Computed values

scandium orthoaluminate (P2$_{1}$/m) by MACE-MPA-0 (machine-learned potential) -> bulk modulus 141 GPa [lab value: ScAlO3 (Pnma): bulk modulus 218 GPa (isothermal equation of state from diffraction to 5.2 GPa)]
Mg$_{3}$Cu$_{2}$Pb (P4/mmm) by DFT (LDA) -> bulk modulus 64 GPa
BaGa$_{4}$Ge$_{3}$ (P4/mmm) by DFT-PBEsol -> bulk modulus 57 GPa
HfTiSe$_{4}$ (C2/m) by rVV10 -> bulk modulus 36 GPa
Ga4PAsSb2 (Amm2) by PET-OMAD-S (machine-learned potential) -> bulk modulus 59 GPa
SrCdOTe (Cmc2$_{1}$) by MACE-MPA-0+D3(BJ) (machine-learned potential) -> bulk modulus 44 GPa
Co2MnNiB2 (Fmm2) by DFT-PBEsol -> bulk modulus 250 GPa
AcAgOS (P4/nmm) by CAM-B3LYP -> bulk modulus 70 GPa
Ru$_{3}$Zn (P$\bar{6}$m2) by MACE-MPA-0 (machine-learned potential) -> bulk modulus 248 GPa
K$_{2}$LiP (R3m) by PET-OMat-S (machine-learned potential) (remark: doubtful: it relaxed to a cell whose proportions differ from the given one's by over 8%) -> bulk modulus 10 GPa
CsBa$_{2}$TlI$_{6}$ (R3) by DFT-PBEsol -> bulk modulus 12 GPa
MgZn$_{3}$Se$_{2}$STe (Cm) by DFT-PBEsol -> bulk modulus 58 GPa
Zr4GaN3 (Pm-3m) by hybrid DFT (HSE06) -> bulk modulus 199 GPa
ZrSn$_{3}$S$_{7}$Se (P3m1) by rVV10 -> bulk modulus 37 GPa
Ba3STe2 (P-3m1) by DFT (LDA) -> bulk modulus 39 GPa
manganese diantimonide (I4/mcm) by MACE-MPA-0 (machine-learned potential) -> bulk modulus 50 GPa
V$_{5}$Ga (Cmmm) by hybrid DFT (HSE06) -> bulk modulus 190 GPa
Ti$_{6}$Al$_{2}$InN$_{3}$ (C2/m) by SevenNet-0 (machine-learned potential) -> bulk modulus 145 GPa
Ba$_{2}$Au (P$\bar{3}$m1) by hybrid DFT (HSE06) -> bulk modulus 11 GPa
Hf$_{2}$NiSn$_{3}$ (R$\bar{3}$m) by DFT-PBEsol -> bulk modulus 114 GPa
Na$_{2}$YAgI$_{5}$Br (P1) by DFT (r2SCAN) -> bulk modulus 13 GPa
In$_{2}$AgZn (Pm) by PET-OMAD-S (machine-learned potential) -> bulk modulus 60 GPa
cubic gallium mononitride, external pressure of 6 GPa by DFT-PBEsol -> bulk modulus 214 GPa [lab value: GaN (hexagonal, P63mc) at ambient pressure: bulk modulus 188 GPa]
BaNi3Ag2 (P6/mmm) by DFT-PBEsol -> bulk modulus 101 GPa
SnCd$_{3}$STe$_{3}$ (Pm) by DFT (r2SCAN) -> bulk modulus 34 GPa
GeSn$_{9}$ (R3m) by GFN1-xTB (tight binding) -> bulk modulus 59 GPa
SnSiSSe3 (P3m1) by rVV10 -> bulk modulus 37 GPa
Sr$_{2}$LaAl$_{9}$ (R$\bar{3}$m) by DFT-PBEsol -> bulk modulus 63 GPa
PdZnAgCu (P4mm) by DFT-PBEsol -> bulk modulus 144 GPa
Y$_{3}$AlN (Pm$\bar{3}$m) by DFT (r2SCAN) -> bulk modulus 94 GPa
MgIrCu2 (P4/mmm) by DFT-PBEsol -> bulk modulus 164 GPa
CsTlHfF$_{6}$ (P312) by PET-MAD-S 1.6 (machine-learned potential) -> bulk modulus 16 GPa